Simulation summary

Q: What does SCAN give for WC-type NbN?
A: The DOS within ~0.2 eV of E_F is 0.092 states/eV per atom.

Task: estimate the rev-vdW-DF2 result for CuCrNI (R3m) (remark: not the ground state).
Answer: DOS within ~0.2 eV of E_F 0.535 states/eV per atom, mean Fermi speed 2.464 10⁵ m/s, spin polarisation near the Fermi level 66.73 % and largest on-site spin moment 2.997 μ_B

Task: estimate the PBE+D3(BJ) result for orthorhombic VLaN2Br2 (Pmm2) (remark: doubtful).
Answer: DOS within ~0.2 eV of E_F 0.148 states/eV per atom

Q: What does DFT-PBEsol give for rhombohedral CdB2HfO6 (R-3) (at 4.5 GPa)?
A: The cell parameter a is 4.878 Å, the c-axis lattice parameter is 15.29 Å, the theoretical density is 6.460 g cm⁻³, the ⟨d_NN⟩ is 1.537 Å, the shortest O–neighbor distance in the first coordination shell is 1.376 Å and the distance from O to its farthest first-shell neighbor is 1.376 Å.

Task: estimate the DFT (LDA) result for tetragonal Ga2NAs (P-4m2).
Answer: volume per atom 15.9 A^3/atom

Task: estimate the DFT (r2SCAN) result for trigonal IrRu3 (P-3m1).
Answer: cell parameter a 2.715 Å, c-axis lattice parameter 17.22 Å, theoretical density 14.97 g cm⁻³, ⟨d_NN⟩ 2.642 Å, shortest Ir–neighbor distance in the first coordination shell 2.675 Å and distance from Ir to its farthest first-shell neighbor 2.756 Å

Task: estimate the WC result for tetragonal In2EuSi2 (P4mm) (+2.4% uniaxial strain along [001]).
Answer: net spin moment 1.38 Bohr magnetons per atom

Task: estimate the GW (G0W0 from PBE) result for tetragonal PbTiO3 (P4mm).
Answer: calculated band gap 3.58 eV

Task: estimate the DFT (LDA) result for WPb2 (P6222).
Answer: DOS within ~0.2 eV of E_F 0.702 states/eV per atom

Task: estimate the PBEsol+D3(BJ) result for monoclinic Al3As2Sb (Cm) (on the lattice of Ga3As2Sb).
Answer: calculated smallest direct gap 0.570 eV

Q: What does MACE-MPA-0 (machine-learned potential) give for rhombohedral Cr3GeN (R-3m)?
A: The volume per atom is 10.9 A^3/atom.
Experiment gives Cr3GeN (P-421m) a volume of 11.59 Å³/atom (diffraction).

Q: What does PBEsol+SOC give for antifluorite K2Se (Fm-3m) (-1.5% biaxial strain in the (001) plane)?
A: The electron effective mass is 0.32 m₀.